CTiZr2 [P6_3/mmc], biaxially strained by +0.8% in the (0001) plane by PET-OMat-S (machine-learned potential) => atomic volume 17.7 Å³ per atom
Ge2MgO4Sn [P4mm] by rVV10 => atomic volume 16.1 Å³ per atom
Sc2In3AlN6 [Cm] by PET-OMat-S (machine-learned potential) => atomic volume 11.8 Å³ per atom
AlAuSSe [P3m1] by LDA => atomic volume 22.5 Å³ per atom
ordered In0.5Ga0.5O [R3m] by PBE+D3(BJ) => atomic volume 15.6 Å³ per atom
GeS [Cmcm] by rev-vdW-DF2 => atomic volume 20.2 Å³ per atom [measured: GeS (Pnma): volume 20.48 Å³/atom (diffraction)]
GaAlN2 [R-3m], at 12 GPa by PBEsol => atomic volume 8.5 Å³ per atom
Pt2Al [P63/mmc] by PBEsol => atomic volume 14.6 Å³ per atom
ordered Ba0.5Sr0.5RuO3 [Imm2], biaxially strained by +0.8% in the (001) plane by PBE => atomic volume 13.0 Å³ per atom
IrO2 [P4_2/mnm], uniaxial strain ε = +2% along [001] by MACE-MPA-0 (machine-learned potential) => atomic volume 11.2 Å³ per atom [measured: unstrained IrO2 (P42/mnm): volume 10.68 Å³/atom (diffraction)]
CaO3Ta [Pm-3m] by MACE-MPA-0 (machine-learned potential) => atomic volume 13.0 Å³ per atom
Y2InN3 [P-3m1] by LDA => atomic volume 13.3 Å³ per atom